Computed values

Compound, Symmetry, System, measured, Method, Remark, Result
WNb3Mo2C3, "P3m1, trigonal", -, -, r2SCAN meta-GGA, -, E_f -0.38 eV per atom
Ge2C3, "R3m, rhombohedral", -, -, rVV10, -, lattice parameter a 2.921 Å; cell parameter along the c axis 47.33 Å; density 5.165 g cm⁻³; ⟨dNN⟩ 1.804 Å; distance from germanium to the closest atom in its first coordination shell 1.874 Å; distance from germanium to the furthest atom in its first coordination sphere 2.555 Å
cubic Ba2BiSbO6, -, -, volume = 15.79 Å³/atom (diffraction), DFT (PBE), -, atomic volume 16.3 Å3/atom
B2 AuZn, -, -, "bulk modulus = 131.5 GPa (single crystal, from measured elastic constants)", DFT (PBE), -, K0 125 GPa
Zr2N, "P4_2/mnm, tetragonal", at 4 GPa, -, LAK, -, electronic DOS in a window of about ±0.2 eV centered on the Fermi energy 0.424 states/eV per atom
GeBi2Te4, -, "sheet, +1% biaxial strain in its plane", -, vdW-DF-cx, -, strain energy 1.829 meV/atom; mean normal membrane stress (tension positive) 1.176 N/m
PbSi3C2Ge2, "Pm, monoclinic", -, -, vdW-DF-cx, -, theoretical bandgap energy 0.00 eV
Pd2Ni2SiGe3, Pm, -2% biaxial strain in the (001) plane, -, DFT (PBE), -, theoretical bandgap energy 0.00 eV
PrMnO2S, "P4/mmm, tetragonal", -, -, DFT (PBE), doubtful, electronic DOS in a window of about ±0.2 eV centered on the Fermi energy 1.990 states/eV per atom
IrNi3SiGe3, Pm, -, -, r2SCAN meta-GGA, -, E_f -0.35 eV per atom
FePt2Co, "P4/mmm, tetragonal", -, -, DFT (PBEsol), -, electronic DOS in a window of about ±0.2 eV centered on the Fermi energy 0.773 states/eV per atom; Fermi velocity averaged over the Fermi surface 3.847 10⁵ m/s; spin polarization P close to the Fermi level -43.00 %; maximum local spin moment 2.973 μ_B
SrTiO3, Amm2, at 6 GPa, SrTiO3 (Pm-3m) at ambient pressure: volume = 11.91 Å³/atom (diffraction), DFT (PBE), -, atomic volume 11.9 Å3/atom
Ru2NiAl3, "Cmmm, orthorhombic", "+1.5% biaxial strain in the (001) plane, other dimensions held", -, DFT (PBEsol), -, ⟨dNN⟩ 2.544 Å; distance from ruthenium to the closest atom in its first coordination shell 2.516 Å; distance from ruthenium to the furthest atom in its first coordination sphere 3.052 Å
Y4Sc3InN8, P2/m, -, -, HSE06 hybrid DFT, -, theoretical Eg (direct) 1.401 eV
BeY3PS4, P-43m, "-4.5% biaxial strain in the (001) plane, other dimensions held", -, PW91, -, theoretical bandgap energy 1.49 eV
ordered Sn0.25Si0.75O2, "P-4, tetragonal", -, -, DFT (PBE), -, electron effective mass m* 0.82 m0